crystal, symmetry, system, theory, result, expt.
orthorhombic strontium tin oxide (Sr2SnO4), #64, "element: O, temperature: 1200, vacancies: 2", "PET-MAD corrected by r²SCAN, by classical dynamics", "log10 of O's tracer diffusion coefficient (or its upper limit) at 1200 K with 2% of its sites empty, in dynamics under a potential corrected by DFT -7.24 cm²/s; log ionic conductivity of O (or its upper limit) at 1200 K with 2% of its sites empty -1.68 log₁₀ of S/cm; activation energy of O's diffusion with 2% of its sites empty, in dynamics under a potential corrected by DFT 0.62 eV", -
orthorhombic zinc tantalum nitride (Zn2TaN3), #36, -, r²SCAN+rVV10, net moment 0.00 μB per atom, -
monoclinic yttrium molybdenum oxide (Y2MoO6), #13, -, r²SCAN+U, shear modulus 73 GPa; Young's modulus 189 GPa, -
rhombohedral magnesium tin sulfide (MgSnS2), #166, -, HSE06+D3, computed least direct gap 1.38 eV; density 4.23 g/cm³, -
hexagonal Sn2Ta3HS6, #193, -, r²SCAN+rVV10, volume 19.9 Å³ per atom, -
tetragonal BaLaZr3Os2SnS, #129, -, r²SCAN, shear modulus 44 GPa; Young's modulus 113 GPa, -
trigonal magnesium beryllium nitride (MgBe2N2), #164, -, "r²SCAN, at 300 K with vibrations", volume at 300 K with vibrations by r2SCAN 7.71 Å³ per atom, volume 7.70 Å³/atom (diffraction)
trigonal Zr4Ti2In2C3Bi2, #164, -, r²SCAN, computed band gap 0.00 eV, -
tetragonal TaW4GeB2, #140, (102) slab, r²SCAN, surface energy 2.80 J/m², -
cubic manganese rhenium nitride (Mn15ReN16), #229, "(001) slab, slab: large", r²SCAN, adsorption energy of N by r2SCAN 0.85 eV; adsorption energy of O by r2SCAN 1.69 eV; adsorption energy of N less that of O by r2SCAN -0.84 eV, -
orthorhombic scandium carbide (ScC), #62, -, r²SCAN, bulk modulus 162 GPa, -
CsGaTe2, C2/c, -, r²SCAN+rVV10, mean surface energy of the equilibrium shape 0.21 J/m²; share of the equilibrium shape on its main form of face 37 %; flatness of the equilibrium shape 1.04; elongation of the equilibrium shape 2.23; sphericity of the equilibrium shape 0.85; formation energy of a 5 nm particle -0.791 eV per atom, -
orthorhombic chromium niobium molybdenum oxide (CrNbMo2O10), #31, -, r²SCAN+U, largest atomic moment 2.31 μB; magnetisation 0.00 T; lead of parallel spins over the best other order -8 meV per magnetic atom, -
TiRhAs, Pnma, compare: structure, PBEsol, band gap in PBEsol 0.00 eV, -
monoclinic copper oxide (Cu2O), #12, (100) slab, r²SCAN+U+rVV10, ionization potential 4.98 eV, Cu2O (Pn-3m): ionisation energy 5.15 eV (photoemission threshold)
orthorhombic ε-Ga2O3, -, -, HSE06, computed least direct gap 4.28 eV; computed band gap with spin-orbit coupling 4.28 eV, "smallest direct gap 5.0 eV (ε (κ)), band gap 4.9 eV (κ)"
orthorhombic indium tin oxide (In2SnO5), #63, (110) slab, r²SCAN, ionization potential 6.74 eV, -
PbIn2O5, Cmcm, (100) surface, r²SCAN, surface energy 0.81 J/m², -
Al31BiSb16As16, C2, no spin, HSEsol, energy of formation -0.38 eV per atom, -
Ba8Pd8O23, P-1, -, r²SCAN+U, volume 15.4 Å³ per atom, -
tetragonal Be2SnGe2As2Te, #115, -, r²SCAN+rVV10, shear modulus 45 GPa; Young's modulus 111 GPa, -
triclinic manganese silicide (Mn13Si2), #2, -, r²SCAN, elongation of the equilibrium shape 1.04; flatness of the equilibrium shape 1.1; share of the equilibrium shape on its main form of face 23 %; mean surface energy of the equilibrium shape 1.63 J/m²; formation energy of a 5 nm particle 0.100 eV per atom; sphericity of the equilibrium shape 0.94, -
monoclinic ordered Hg0.45Cd0.45Zn0.1Te0.2S0.8, #3, -, r²SCAN+rVV10, shear modulus 16 GPa; Young's modulus 43 GPa, -
hexagonal aluminum niobium nitride (AlNbN2), #194, (10-10) slab, r²SCAN, surface energy 2.48 J/m², -